Calculated properties

Compound; Space group; System; observed; Functional; Remark; Result
NbRuPd; P63/mmc, No. 194; -; -; HSE; without LO-TO splitting; top optical phonon 242 cm⁻¹
CdSnZn2Te4; I-4, No. 82; uniaxial strain ε = +1.5% along [001]; -; r²SCANh; -; volume 34 Å³ per atom
Ti2Ru2C3N; Cmmm, No. 65; -; -; GGA-PBEsol; -; volume 10 Å³ per atom
HfTiSe2Te2; P-3m1, No. 164; uniaxial strain ε = +0.5% along [11-20]; -; r²SCAN+D3(BJ); -; "density of states within about 0.2 eV of the Fermi level 0.407 states/eV per atom; energy relative to the unstrained cell 0.191 meV/atom; uniaxial stress, positive in tension 0.470 GPa"
InAl3Se4; P63mc, No. 186; P = 1.5 GPa; -; SOGGA; -; calculated smallest direct gap 1.433 eV
A15 Mo3Ga; Pm-3n; -; formation enthalpy -66.4 kJ/mol, or -0.172 eV/atom (powder, high-temperature direct synthesis calorimetry); LDA; -; energy of formation -0.2 eV per atom
Lu2CS; P63/mmc, No. 194; -; -; GGA-PBEsol; without LO-TO splitting; top optical phonon 555 cm⁻¹
In3Ga; Pm-3m; -; -; HSE; -; density of states within about 0.2 eV of the Fermi level 0.467 states/eV per atom